Crystal, Space group, experiment, Method, Calculated band gap [eV]
BaGd2ZnO5, Pnma, -, hybrid DFT (HSE06), 4.60
post-perovskite calcium iridate, -, "band gap = 0.34 eV (post-perovskite, resistivity)", BEEF-vdW, 0.00
high-temperature monoclinic Bi2MoO6, -, Bi2MoO6 (Pca21): band gap = 2.8 eV, hybrid DFT (HSE06), 4.07
ZnTe (zinc telluride), -, band gap = 2.39 eV (2 K), hybrid DFT (HSE06), 2.13